First-principles data

PET-OMat-S (machine-learned potential) run on Cd3Zn3S2Se4 (P3m1), -0.8% uniaxial strain along [1-100] finished: energy relative to the unstrained cell = 0.262 meV/atom, uniaxial stress, positive in tension = -0.421 GPa
TASK run on ordered Mg0.4Cd0.2Zn0.4S (I-4m2, tetragonal), +3% biaxial strain in the (001) plane, other dimensions held finished: calculated smallest direct gap = 3.776 eV
PBEsol run on Sb3GaS3Se3 (R3, rhombohedral) (remark: doubtful) finished: static dielectric constant = 47.8
r2SCAN run on ZrSi2CGe2 (Imm2, orthorhombic), +3% biaxial strain in the (100) plane, other dimensions held finished: lowest optical phonon at the zone centre (negative if imaginary) = 62.10 cm⁻¹
LDA run on TaGeSi (I4mm) finished: calculated band gap = 0.00 eV; vs measured: TaGeSi (phase not stated): band gap 0 eV (metallic, no gap)
r2SCAN run on Ba2SbO6 (Fm-3m, cubic) (remark: doubtful: a missing or small moment may come from starting with too little spin, or none) finished: density of states within about 0.2 eV of the Fermi level = 1.416 states/eV per atom
HISS+SOC run on LaYCN2O2 (P3m1, trigonal), at 5 GPa (remark: without LO-TO splitting) finished: highest zone-center phonon frequency = 2228 cm-1
HSEsol run on NaMgBN2 (I-4m2, tetragonal) finished: calculated smallest direct gap = 3.983 eV
WC run on Cu2CdSiS2Se2 (C2, monoclinic) finished: hole mass (harmonic mean over directions) = 0.332 m_e
PBEsol+D3 run on Ca2InCuP2 (P-6m2, hexagonal) finished: volume = 20.2 Å³/atom
HISS run on Au2AgZn (P4/mmm, tetragonal), at 6 GPa (remark: without LO-TO splitting) finished: highest zone-center phonon frequency = 187 cm-1
PBEsol run on CaTa2O6 (C2/m, monoclinic) finished: shear modulus (Hill average) = 53.81 GPa, Young's modulus (Hill average) = 137.7 GPa, Poisson's ratio (Hill average) = 0.280, longitudinal speed of sound in a polycrystal = 5.113 km/s, transverse speed of sound in a polycrystal = 2.829 km/s
PET-OMAD-S (machine-learned potential) run on ScGa4AlP6 (P3m1, trigonal) finished: formation energy = -0.50 eV/atom
HSE03 run on ZrNi2Cu3 (P6/mmm, hexagonal) finished: density of states within about 0.2 eV of the Fermi level = 0.424 states/eV per atom
r2SCAN run on Al2SSe2 (Cc), on the lattice of Ga2SSe2 (remark: doubtful: two programs disagree under PBEsol) finished: mean distance to the nearest neighbour = 2.282 Å
PBEsol run on Ta3Ti2CN4 (P-6m2) finished: volume = 10.4 Å³/atom
HISS run on SnO2 (P2_1, monoclinic) (remark: doubtful) finished: calculated smallest direct gap = 5.165 eV; vs measured: SnO2 (rutile, P42/mnm): band gap 3.8 eV (powder, UV-vis-NIR diffuse reflectance)
r2SCAN run on ordered Cd0.2Hg0.2Zn0.6Se (Imm2, orthorhombic) (remark: without LO-TO splitting) finished: highest zone-center phonon frequency = 227 cm-1
TASK run on ScCN2F (Cmcm) finished: calculated band gap = 2.79 eV
RS-DDH run on MgSiO3 (C2/m, monoclinic) finished: calculated band gap = 8.18 eV; vs measured: MgSiO3 (enstatite, Pbca): band gap 8.8 eV (300 K, normal-incidence specular reflectance)
r2SCAN run on In5P2As2Sb (I-4m2) finished: bulk modulus = 58 GPa
MACE-MPA-0 (machine-learned potential) run on Zr3Co2In3 (P-62m, hexagonal) finished: shear modulus (Hill average) = 50.76 GPa, Young's modulus (Hill average) = 132.0 GPa, elastic constant C11 = 180.6 GPa, elastic constant C12 = 87.20 GPa, elastic constant C13 = 78.03 GPa, elastic constant C33 = 151.1 GPa
r2SCAN run on Li4HgP2 (R-3m, rhombohedral) finished: formation energy = -0.64 eV/atom
r2SCAN run on ordered CoAlSi0.75Ge0.25 (I4mm, tetragonal) finished: density of states within about 0.4 eV of the Fermi level = 0.495 states/eV per atom, highest zone-centre vibration of the computed cell = 447.9 cm⁻¹
HSE06 run on TiNb3Mo2C3 (P3m1) finished: calculated band gap = 0.00 eV
SevenNet-l3i5 (machine-learned potential) run on SrIrF6 (R-3, rhombohedral) finished: volume = 20.0 Å³/atom
r2SCAN run on NbW3TiC5 (P3m1, trigonal) finished: density = 11.70 g/cm³, mean distance to the nearest neighbour = 2.185 Å, lattice constant a = 2.956 Å, lattice constant c = 14.11 Å, mean distance from the Ti site to its 6 nearest neighbours = 2.212 Å
LDA run on Fe2Ga2S5 (P-3m1, trigonal), +2.4% uniaxial strain along [11-20] (remark: not the ground state) finished: density of states within about 0.2 eV of the Fermi level = 0.917 states/eV per atom, spin polarisation near the Fermi level = -66.03 %, largest spin moment on one atom = 3.099 μB
PET-OMAD-S (machine-learned potential) run on CaAg4Au (R3m) finished: shear modulus (Hill average) = 31.07 GPa, Young's modulus (Hill average) = 83.35 GPa, highest zone-centre vibration of the computed cell = 248.0 cm⁻¹, energy of mixing from CaAu5 and CaAg5 in the F-43m structure = -27.46 meV/atom, Poisson's ratio (Hill average) = 0.342, longitudinal speed of sound in a polycrystal = 3.655 km/s
PBEsol run on Ba3GeS4O (R3m, rhombohedral) finished: shear modulus (Hill average) = 15.29 GPa, Young's modulus (Hill average) = 41.00 GPa, highest zone-centre vibration of the computed cell = 648.2 cm⁻¹, energy of mixing from Ba3GeO5 and Ba3GeS5 in the P-43m structure = -9.059 meV/atom, Poisson's ratio (Hill average) = 0.341, longitudinal speed of sound in a polycrystal = 3.888 km/s
SOGGA run on Hf2ZrSnSe8 (C2/m, monoclinic) finished: density of states within about 0.4 eV of the Fermi level = 0.217 states/eV per atom
r2SCAN run on ordered CuIn0.5Ga0.5SeO (Fmm2, orthorhombic) finished: volume = 17.2 Å³/atom